Q: What does DFT (PBEsol) give for TaZrTe2S2 [P2/m, #10] (remark: doubtful: it includes the strain energy of another functional's geometry)?
A: The alloy formation enthalpy from the P2/m parent compounds TaZrS4 and TaZrTe4 is 16.29 meV per atom.

Task: estimate the DFT (PBEsol) result for the (11-20) face of GaAlNAs [P3m1, #156] (7.0 Å film).
Answer: surface energy 0.12 J/m²

Q: What does EAM (force field) give for the (10-10) face of hexagonal Laves phase ZrAl2 (13.7 Å film)?
A: The surface energy is 1.17 J/m².

Q: What does DFT (r2SCAN) give for the (100) surface of TiCoSi [Pnma] (12.2 Å film) (remark: doubtful: it includes the strain energy of another functional's geometry)?
A: The surface energy is 2.80 J/m².

Task: estimate the DFT (PBEsol) result for ordered TaW0.5Mo0.5Al6 [Pmmm, #47] (remark: doubtful).
Answer: density of electronic states g(E) within roughly 0.4 eV on either side of the Fermi level 0.377 states/eV per atom

Q: What does DFT (PBEsol) give for Zr substituting for Ta in Ta [Im-3m] (1 in 32)?
A: The substitutional energy is 0.48 eV.

Task: estimate the SCAN result for a two-dimensional crystal of Pb4S3O (remark: doubtful: it includes the strain energy of another functional's geometry).
Answer: ΔHf -0.45 eV/atom

Q: What does DFT (PBEsol) give for a two-dimensional crystal of SnSi3H (with F for the outermost H)?
A: The electron affinity χ is 6.00 eV.

Q: What does DFT (LDA) give for a (0001) thin film of Fe (about 10 Å thick) (remark: doubtful)?
A: The WF is 5.08 eV.

Task: estimate the hybrid DFT (HSE06) result for the (1 1 0) face of roquesite (CuInS2) (5.8 Å film).
Answer: computed smallest direct gap 2.045 eV
When bulk CuInS2 (chalcopyrite, I-42d) is measured, the band gap is 1.53 eV.

Q: What does DFT (PBEsol) give for the (100) surface of Cd3SeTe2 [Imm2] (9.0 Å film)?
A: The electron affinity χ is 4.00 eV.

Task: estimate the MS2 result for a sheet of 2H-WTe2 [P63/mmc] (1 layer).
Answer: E_vac − E_VBM 4.81 eV

Task: estimate the hybrid DFT (HSE06) result for a substitutional Pd impurity at the Cr site (Pd_Cr) in thiospinel MgCr2S4 (25% Pd) (remark: doubtful: the moment doesn't fit the electron count, so bands are partly filled on this k-mesh).
Answer: computed maximum gap around the Fermi energy 0.684 eV, computed highest occupied to lowest unoccupied eigenvalue gap 0.000 eV, net μ_spin per cell 8.75 μ_B and maximum atom-resolved spin moment 2.854 μ_B

Task: estimate the DFT (PBE) result for the (11-20) face of ordered Mg0.5Cd0.5Se [P3m1, #156] (4.3 Å film).
Answer: electron affinity χ 3.59 eV

Task: estimate the HSE06@PBE result for the (10-10) face of ZnO (8.4 Å film).
Answer: electron affinity χ 4.65 eV
Experiment gives it an electron affinity of 4.6 eV ((10-10) face).

Task: estimate the DFT (LDA) result for the (11-20) surface of AuCuSn2 [P-3m1] (8.6 Å film).
Answer: density of electronic states g(E) within roughly 0.2 eV on either side of the Fermi level 0.436 states/eV per atom

Task: estimate the DFT (PBE) result for a substitutional Bi impurity at the Te site (Bi_Te) in K2Te [Immm, #71] (under +1% of biaxial strain in the (110) plane, 1 in 8).
Answer: a-axis length 5.801 angstrom, b lattice parameter 5.885 angstrom, c 8.322 angstrom, average distance from the dopant site to its 8 nearest neighbors 3.657 angstrom and ΔV/V (per-atom volumes) 0.738 %

Q: What does DFT (PBEsol) give for a (001) film of Sc2InN3 (about 10 Å thick ({110} on the underlying cubic axes), with Ga for the outermost Sc)?
A: The ⟨dNN⟩ is 2.101 angstrom, the geometric thickness (center to center of the outermost atoms) is 7.755 angstrom and the dNN between a substituted site and the rest of the film is 2.048 angstrom.

Q: What does PET-OMat-S (machine-learned potential) give for a two-dimensional crystal of ordered Sn0.5Ge0.5CrTe3?
A: The ΔHf is -0.16 eV/atom.

Q: What does DFT (PBEsol) give for the (0 0 1) face of scheelite-type CaSeO4 (11.6 Å film)?
A: The surface energy is 0.41 J/m².

Task: estimate the DFT (PBEsol) result for Rb3BrI2 [P4/mmm].
Answer: a-axis length 4.266 angstrom, c 12.81 angstrom, crystal density 4.204 g/cc, ⟨dNN⟩ 3.675 angstrom and shortest interatomic distance d_min 3.618 angstrom

Task: estimate the PBE+D3(BJ) result for a two-dimensional crystal of 3R-NbS2 (4 layers).
Answer: WF 6.11 eV

Task: estimate the HSE06@PBE result for the (010) surface of Sn3Ge3SeS2Te3 [Cm] (12.4 Å film).
Answer: computed smallest direct gap 1.105 eV

Q: What does DFT (PBEsol) give for the (1 1 0) face of ordered CuIn0.5Al1.5 [Fmm2, #42] (4.3 Å film)?
A: The surface energy is 1.12 J/m².

Task: estimate the HSE03 result for a substitutional B impurity at the C site (B_C) in CsCNS [Pnma, #62] (12.5% B).
Answer: computed maximum gap around the Fermi energy 3.724 eV, computed highest occupied to lowest unoccupied eigenvalue gap 1.392 eV, net μ_spin per cell 1 μ_B and maximum atom-resolved spin moment 0.446 μ_B

Q: What does PBE+D3(BJ) give for a two-dimensional crystal of SnSSe [C2/m, #12] (1 layer)?
A: The E_vac − E_VBM is 6.13 eV.

Task: estimate the MACE-MPA-0 (machine-learned potential) result for the (1 1 0) face of ordered Sn0.5Ge0.5O2 [I4_1md, #109] (9.4 Å film).
Answer: surface energy 0.91 J/m²

Q: What does DFT (PBEsol) give for the (11-20) surface of CoCu [P-6m2] (7.5 Å film)?
A: The WF is 4.17 eV.

Q: What does DFT (PBE) give for the (11-20) surface of Y2ScAlN4 [R3m] (6.6 Å film)?
A: The E_vac − E_VBM is 3.22 eV.

Q: What does PET-OMAD-S (machine-learned potential) give for ordered In0.6Al0.4P [I-4m2, #119]?
A: The C44 is 45.13 GPa, the Voigt-Reuss-Hill Poisson ratio ν_VRH is 0.294, the empirically estimated Vickers hardness is 5.189 GPa, the longitudinal wave speed cL in a polycrystal is 5.468 km s⁻¹, the vt (polycrystal) is 2.952 km s⁻¹ and the θD from elastic constants is 343.5 K.

Q: What does DFT (PBEsol) give for a neutral missing Ca atom (V_Ca) (next to 6 Te) in ordered CaTe0.75Se0.25 [Pm-3m, #221] (32-atom cell, from the pure elements)?
A: The defect formation energy is 5.39 eV.

Q: What does DFT (r2SCAN) give for a neutral missing La atom (V_La) in LaB6 [Pm-3m, #221] (28-atom cell, B-rich)?
A: The defect formation energy is -0.04 eV.